Computed values

[HSE06@PBE] ordered Cd0.5Zn0.5Te (space group R3m), +2.25% shear strain between [1-100] and [11-20]: calculated band gap = 1.47 eV
[HSE06@PBE] ZnBAlS4 (space group I-4): calculated band gap = 3.97 eV
[PBE0@PBE] Zr3N4 (space group I-43d): calculated band gap = 3.42 eV; vs experiment: Zr3N4 (phase not stated): band gap 2.2 eV (approximate value)
[DFT-LDA] GeS (space group R3m), -1.5% biaxial strain in the (0001) plane: calculated band gap = 0.15 eV; vs experiment: unstrained GeS (phase not stated): band gap 1.65 eV (direct)
[HSE06@PBE] CdSnO2 (space group P4mm) (remark: doubtful: the step to a band edge, which was taken from another method's bands, may not hold here): calculated band gap = 1.13 eV
[HSE06 hybrid DFT] LaVSe4 (space group P-6m2): calculated band gap = 0.00 eV
[HSE06@PBE] Ta2O5 (space group Pmm2), +1.5% shear strain between [001] and [100]: calculated band gap = 3.85 eV; vs experiment: unstrained Ta2O5 (phase not stated): band gap 3.9 eV
[r2SCAN+rVV10] PtSSe (space group C2/m), +4.5% biaxial strain in the (010) plane (remark: doubtful: the result may owe much to the strain of another method's geometry): calculated band gap = 0.00 eV
[GW (G0W0@LDA)] wurtzite ZnO (space group P63mc): calculated band gap = 2.20 eV; vs experiment: band gap 3.2 eV (wurtzite)
[LDA+U] BaFe2P2O8 (space group P-1), +1.6% uniaxial strain along [010]: calculated band gap = 0.25 eV; vs experiment: unstrained BaFe2P2O8 (R-3): optical gap 1.5 eV (optical spectroscopy)
[mBJ] HfSiC2 (space group P63mc), -0.8% biaxial strain in the (0001) plane: calculated band gap = 1.82 eV
[HSE03] YSc2F9 (space group Cmmm): calculated band gap = 8.59 eV